First-principles data

Within rev-vdW-DF2, a neutral Se-on-Sb antisite in a sheet of GeBiSbSe4 (28-atom cell) (remark: doubtful) is found to have a net magnetic moment of the simulation cell (spin only) of 0.313 μ_B and a largest local magnetic moment (spin contribution) of 0.036 μ_B.
the ordered In₀.₅Ga₀.₅N (010) surface in Cm (d_slab = 5.0 Å) was studied in HSE06@PBE, where its calculated lowest direct band-gap energy E_dir equals 1.634 eV. In the lab, In0.5Ga0.5N (alloy, wurtzite, P63mc) shows a band gap of 1.75 eV (film, 295 K, optical absorption).
the ferroelectric lithium metatantalate (11-20) surface in R3c (d_slab = 10.3 Å) was studied in HSE06 hybrid DFT, where its valence band maximum below the vacuum level equals 7.90 eV.
Within r2SCAN meta-GGA, a Ti substitutional on Fe in rhombohedral bismuth iron oxide in R3c (1 in every 6 substituted) (remark: doubtful: the moment doesn't fit the electron count, so bands are partly filled on this k-mesh) is found to have a net magnetic moment of the simulation cell (spin only) of 4.136 μ_B and a largest local magnetic moment (spin contribution) of 3.752 μ_B.
Within rev-vdW-DF2, ordered InTe₀.₅S₀.₅ in Pmn2₁ is found to have a V/N of 28.7 Å³ per atom.
Within PET-OMAD-S (machine-learned potential), Pt3Au2Ag in Amm2 (remark: without LO-TO splitting) is found to have a highest-frequency Γ mode without LO–TO splitting of 181 1/cm.
Within DFT-LDA, a neutral Sc-on-Cd antisite in MgSc4CdAl2 in R-3m (32-atom cell) is found to have a mean density of states in a window of roughly ±0.4 eV centred on E_F of 0.851 states/eV per atom.
Within DFT (PBE), the W₆C₅ (010) surface in C2/m (d_slab = 4.6 Å) is found to have a mean density of states in a window of roughly ±0.2 eV centred on E_F of 0.675 states/eV per atom.